First-principles data

crystal	space group	case	method	remark	result	experimental value
Cl6Cs2RhTl	Fm-3m	Se_Cl center, 1-in-24 replacement	r²SCAN+D3(BJ)	-	calculated largest spacing between adjacent energy levels near the Fermi level 0.841 eV; calculated E_LUMO − E_HOMO 0.000 eV	-
Bi2O6Sr	P-31m	-	PBEsol	-	calculated largest spacing between adjacent energy levels near the Fermi level 1.257 eV; calculated E_LUMO − E_HOMO 1.257 eV	optical gap = 2.0 eV (diffuse reflectance)
Ga2Al3P3Sb2	Imm2	-	SCAN0	-	calculated largest spacing between adjacent energy levels near the Fermi level 2.273 eV; calculated E_LUMO − E_HOMO 2.273 eV	-
Li3S3Sb	R-3	Si_Sb center, 1-in-4 replacement	AM05	doubtful	calculated largest spacing between adjacent energy levels near the Fermi level 0.828 eV	-
wolframite-type O4ScTa	P2/c	Hf_Ta center, 1-in-4 replacement	DD-r²SCANH	-	calculated largest spacing between adjacent energy levels near the Fermi level 5.263 eV; calculated E_LUMO − E_HOMO 0.000 eV; total spin moment m_s of the cell 1 μB; maximum site-projected spin moment 0.267 μB	-
P2Sr3	P-3m1	neutral H_i center, supercell of 30 atoms	WC	-	calculated largest spacing between adjacent energy levels near the Fermi level 0.719 eV; calculated E_LUMO − E_HOMO 0.000 eV	-
BeGeHgSe4	I-4	-	ωB97X	-	calculated largest spacing between adjacent energy levels near the Fermi level 5.887 eV; calculated E_LUMO − E_HOMO 5.887 eV	-
C5GeSi4	C2	-	r²SCAN	-	calculated largest spacing between adjacent energy levels near the Fermi level 1.017 eV; calculated E_LUMO − E_HOMO 1.017 eV	-
Hg2Mg3Te6Zn	P3m1	-	r²SCAN50	-	calculated largest spacing between adjacent energy levels near the Fermi level 3.236 eV; calculated E_LUMO − E_HOMO 3.236 eV	-
CuAu-ordered CuInS2	P-4m2	Hg_In center, 1-in-8 replacement	HSE06	-	calculated largest spacing between adjacent energy levels near the Fermi level 1.119 eV; calculated E_LUMO − E_HOMO 0.000 eV	undoped CuInS2 (chalcopyrite): band gap = 1.5 eV (direct, rounded value)
GeP4SiZn2	I-4	neutral Zn_Ge center, supercell of 40 atoms	HSE06	-	calculated largest spacing between adjacent energy levels near the Fermi level 1.796 eV; calculated E_LUMO − E_HOMO 0.000 eV	-
Al7As5P2	Cm	neutral Vac_As center (site 4 of 5), supercell of 42 atoms	r²SCAN	-	calculated largest spacing between adjacent energy levels near the Fermi level 0.722 eV; calculated E_LUMO − E_HOMO 0.502 eV	-
CuLaOTe	P4/nmm	neutral Vac_O center, supercell of 32 atoms	PBEsol	doubtful	calculated largest spacing between adjacent energy levels near the Fermi level 0.453 eV	undoped CuLaOTe (P4/nmm): band gap = 2.31 eV (293 K, optical absorption edge)
Ba2I6KTl	R3	Cs_Ba center (site 1 of 2), 1-in-8 replacement	HSE06	-	calculated largest spacing between adjacent energy levels near the Fermi level 3.734 eV; calculated E_LUMO − E_HOMO 0.614 eV; total spin moment m_s of the cell 1 μB; maximum site-projected spin moment 0.255 μB	-
Se2Te	-	neutral Vac_Te center in a sheet, supercell of 36 atoms	PBEsol	-	calculated largest spacing between adjacent energy levels near the Fermi level 0.694 eV; calculated E_LUMO − E_HOMO 0.000 eV	-
Mg2Zn3S5	I-4m2	neutral O interstitial, 50-atom cell	r²SCAN	-	calculated largest spacing between adjacent energy levels near the Fermi level 2.967 eV; calculated E_LUMO − E_HOMO 2.967 eV	-
Ba6HfO8	Fm-3m	neutral O_i center, supercell of 30 atoms	DD-r²SCANH	-	calculated largest spacing between adjacent energy levels near the Fermi level 4.924 eV; calculated E_LUMO − E_HOMO 4.924 eV	-
Cu2SiS3	Fdd2	-	PBEsol	-	calculated largest spacing between adjacent energy levels near the Fermi level 0.925 eV; calculated E_LUMO − E_HOMO 0.925 eV	Cu2SiS3 (Cc): band gap = 2.56 eV (powder)
BiO7Y3	Cmcm	S_O center (site 3 of 4), 1-in-28 replacement	HSE06	-	calculated largest spacing between adjacent energy levels near the Fermi level 2.518 eV; calculated E_LUMO − E_HOMO 2.518 eV	-
AgInMg2Se4	I-42m	Ga_In center, 1-in-5 replacement	r²SCANh	-	calculated largest spacing between adjacent energy levels near the Fermi level 2.404 eV; calculated E_LUMO − E_HOMO 2.404 eV	-
rhombohedral Al4C3	-	-	PBEsol	-	calculated largest spacing between adjacent energy levels near the Fermi level 1.237 eV; calculated E_LUMO − E_HOMO 1.237 eV	band gap = 3.0 eV (approximate value)
HgTe2Zn	P2	In_Hg center (site 1 of 2), 1-in-6 replacement	HSE06	-	calculated largest spacing between adjacent energy levels near the Fermi level 0.796 eV; calculated E_LUMO − E_HOMO 0.000 eV	-
Fe3NbO14Si2Sr3	P321	Sb_Si center, 1-in-6 replacement	HSE06	not the ground state	calculated largest spacing between adjacent energy levels near the Fermi level 2.911 eV; calculated E_LUMO − E_HOMO 0.157 eV; total spin moment m_s of the cell 44 μB; maximum site-projected spin moment 4.014 μB	-
2H-BaNiO3	P63/mmc	Fe_Ni center, 1-in-6 replacement	r²SCAN	doubtful: the run may have ended in a false, metastable or unconverged electronic or spin state	calculated largest spacing between adjacent energy levels near the Fermi level 1.188 eV; calculated E_LUMO − E_HOMO 0.000 eV	-